DFT results

HSE06 predicts that half-Heusler TiNiSb has a calculated electronic band gap of 0.00 eV.
HSE06+D3 predicts that Cd2SiO4 (Fddd) has a calculated Eg (direct) of 3.43 eV.
LAK predicts that zinc-blende GaSb (F-43m) has a K0 of 50 GPa. Experimentally, it has a bulk modulus of 56.4 GPa.
B3LYP predicts that ZnAs2 (P21/c) (on the r2SCAN structure) has a calculated Eg (direct) of 1.27 eV. Measurements on ZnAs2 (P21/c) find a band gap of 0.9 eV (298 K).
PBE+D3 predicts that cubic Heusler Ni2MnGa has a spin contribution to the Ni magnetic moment of 0.38 μB and a spin contribution to the Mn magnetic moment of 3.25 μB. Measurements on it find an ordered moment of 0.24 μB (L2_1, for Ni, extrapolated to 0 K, polarised neutron scattering) and an ordered moment of 2.74 μB (L2_1, for Mn, extrapolated to 0 K, polarised neutron scattering).
optB86b-vdW gives tetrahedrite Cu12Sb4S13 a mean atomic volume of 18.9 Å³ per atom. Measurements on it find a volume of 19.00 Å³/atom (295 K, diffraction).
vdW-DF2 gives Li2In2SiSe6 (Cc) an E_f of -0.77 eV/atom.
rev-vdW-DF2 gives γ-CuBr (F-43m) a K0 of 48 GPa. Measurements on it find a bulk modulus of 38.7 GPa.
revPBE gives KY(TeO3)2 (Pnma) an E_f of -1.77 eV/atom.
RPBE predicts that Sb2O5 (C2/c) has a mean atomic volume of 12.5 Å³ per atom. Experimentally, it has a volume of 11.37 Å³/atom (diffraction).
HSEsol gives Ba3Bi2TeO9 (P-3c1) a calculated Eg (direct) of 3.15 eV.
PET-OMat, Reuss's bound at 300 K, on a structure that the potential relaxed and DFT didn't gives face-centered cubic Rh a K0 of 241 GPa. Measurements on it find a bulk modulus of 270.4 GPa (298 K, isothermal).